Simulation summary

According to r2SCAN shifted to the HSE06 gap + SOC, Ba2PbTe3 (space group Immm) has a direct absorption coefficient at 589 nm of 23 per μm.
At the HSE06 + SOC level, n-type conduction in BaIn2Se2S2 (space group Cccm, no. 66) shows a largest ratio of power factor to scattering time at 900 K of 37 ×10¹⁰ W/(m K² s).
According to r2SCAN + SOC, TlNi2S2 (space group I4/mmm, no. 139) has a magnetocrystalline anisotropy constant of 2.34 MJ/m³ and a magnetic anisotropy energy (MAE) of 0.67 meV per magnetic atom.
At the r2SCAN level, Ba4NiFe3O12 (space group R-3m, no. 166) shows a molecular-field ordering temperature of 427 K and a Weiss temperature θ_W of 415 K.
At the HSE06 + SOC level, hole-type charge carriers in YBiO3 (space group R3c, no. 161) shows a thermopower at 300 K for a doping level of 1e+18 cm⁻³ of 726 uV/K, a thermopower at 300 K for a doping level of 1e+19 cm⁻³ of 527 uV/K, a thermopower at 300 K for a doping level of 1e+20 cm⁻³ of 330 uV/K and a thermopower at 300 K for a doping level of 1e+21 cm⁻³ of 142 uV/K.
At the r2SCAN + SOC level, CaMnIrP2 (space group I-4m2, no. 119) shows a manganese orbital moment m_orb for S ∥ c of 0.006 Bohr magnetons, an orbital moment μ_L of Mn with magnetisation parallel to [1 −1 0] of 0.041 Bohr magnetons and an orbital moment μ_L of Ir with magnetisation parallel to [1 −1 0] of -0.015 Bohr magnetons.
At the r2SCAN with HSE06 band edges level, a Co_i center in HfO2 (space group Pca2_1, no. 29) shows a transition level ε(+2/+3) measured from the VBM of 1.96 eV, a transition level ε(+2/+3) measured down from the CBM of 4.12 eV, a transition level ε(+1/+2) measured from the VBM of 2.58 eV, a transition level ε(+1/+2) measured down from the CBM of 3.50 eV, a transition level ε(0/+1) measured from the VBM of 3.99 eV and a transition level ε(0/+1) measured down from the CBM of 2.10 eV.
At the r2SCAN level, the 193Ir Mössbauer spectrum of Sc7Ir2Te2 (space group Imm2, no. 44) shows a Mössbauer quadrupole splitting of iridium of 5.36 mm/s, an electric field gradient V_zz at Ir of 33.1 ×10²¹ V/m² and an asymmetry parameter of the electric field gradient at Ir of 0.55.
At the r2SCAN with HSE06 band edges level, a Sb_Ge center in Mg2GeO4 (space group Fd-3m, no. 227) (in the growth regime where the defect forms most readily) shows a midgap formation energy of 0.34 eV.
According to r2SCAN, Sm2(CN2)3 (space group C2/m, no. 12) (600 K) has a frequency at 90% cumulative lattice thermal conductivity of 179 cm⁻¹.
According to r2SCAN, LiH2PO3 (space group Pna21) (at 300 K) has a phonon thermal conductivity in the a direction inside one 100 nm grain of 2.2 W/(m K), a κ_L along b in a single 100 nm grain of 2.4 W/(m K) and an intragrain lattice thermal conductivity along c for a grain size of 100 nm of 3.2 W/(m K).
According to r2SCAN+rVV10, Fr2AuBr7 (space group I4/mmm) has an electric field gradient V_zz at Au of 4.87 ×10²¹ V/m², an asymmetry parameter of the electric field gradient at Au of 0.00, an absolute value of the nuclear quadrupole coupling constant of gold of 64.4 MHz and a highest ν_NQR(Au) of 32.2 MHz.
According to r2SCAN, LaHgO2Br (space group P2_1/m, no. 11) has an absolute value of the nuclear quadrupole coupling constant of mercury of 588 MHz and a highest ν_NQR(Hg) of 295 MHz.
At the r2SCAN + SOC level, Ni3Pt (space group Cmcm, no. 63) shows a μ_orb of Pt (spins ∥ a) of 0.101 Bohr magnetons and a Pt orbital magnetic moment (spin quantization axis along b) of 0.104 Bohr magnetons.
At the r2SCAN level, SrRuIrAs2 (space group I-4m2) shows an absolute value of the nuclear quadrupole coupling constant of ruthenium of 12.8 MHz, a highest ν_NQR(Ru) of 3.84 MHz, an electric field gradient V_zz at Ir of 12.9 ×10²¹ V/m², an asymmetry parameter of the electric field gradient at Ir of 0.00, an absolute value of the nuclear quadrupole coupling constant of iridium of 255 MHz and a highest ν_NQR(Ir) of 128 MHz.
According to r2SCAN, CaCoIr (space group Imma, no. 74) has an asymmetry parameter of the electric field gradient at Co of 0.56.
According to r2SCAN, MoCr3N (space group Pm-3m, no. 221) has a Weiss temperature θ_W of 758 K.
At the r2SCAN level, the 197Au Mössbauer spectrum of Mn4AuGaC2 (space group P-6m2) shows a Mössbauer quadrupole splitting of gold of -1.84 mm/s, an electric field gradient V_zz at Au of -17.3 ×10²¹ V/m² and an asymmetry parameter of the electric field gradient at Au of 0.00.
According to r2SCAN, the 193Ir Mössbauer spectrum of CrNi2Ir (space group P4/mmm, no. 123) has a Mössbauer quadrupole splitting of iridium of -0.96 mm/s, an electric field gradient V_zz at Ir of -6.24 ×10²¹ V/m² and an asymmetry parameter of the electric field gradient at Ir of 0.00.
In experiments on CuGaS1.5Se0.5 (alloy, I-42d), the band gap is 2.29 eV (experimental value quoted from Samanta) and the optical gap is 2.14 eV (temperature not clearly stated, probably 77 K, absorption). At the GW (G₀W₀@r2SCAN) level, Cu2Ga2SeS3 (space group C2, no. 5) shows a calculated minimum direct band gap of 1.93 eV, a calculated band-gap energy (incl. SOC) of 1.93 eV and a calculated smallest direct gap including spin–orbit coupling (SOC) of 1.93 eV.
At the r2SCAN level, the 193Ir Mössbauer spectrum of CaIrGe2Si (space group I4mm, no. 107) shows a Mössbauer quadrupole splitting of iridium of -0.52 mm/s, an electric field gradient V_zz at Ir of -3.35 ×10²¹ V/m² and an asymmetry parameter of the electric field gradient at Ir of 0.00.
At the r2SCAN + SOC level, FeAgZn4 (space group P4/mmm, no. 123) shows a magnetocrystalline anisotropy constant of 0.062 MJ/m³, a magnetic anisotropy energy (MAE) of 0.033 meV per magnetic atom, a μ₀H_K of 0.42 T, a magnetic hardness parameter κ of 0.75 and an upper limit of the energy product of 27 kJ/m³.
At the r2SCAN + SOC level, Cr3Co2N (space group P4_132, no. 213) shows a Cr orbital magnetic moment (spin quantization axis along b) of -0.009 Bohr magnetons and a μ_orb of Cr (spins ∥ a) of -0.011 Bohr magnetons.
At the r2SCAN level, Hf2AuSb3 (space group P-4m2, no. 115) shows an electric field gradient V_zz at Hf of -1.31 ×10²¹ V/m², an asymmetry parameter of the electric field gradient at Hf of 0.70, an absolute value of the nuclear quadrupole coupling constant of hafnium of 107 MHz, a highest ν_NQR(Hf) of 21.7 MHz, an electric field gradient V_zz at Au of 17.0 ×10²¹ V/m² and an asymmetry parameter of the electric field gradient at Au of 0.00.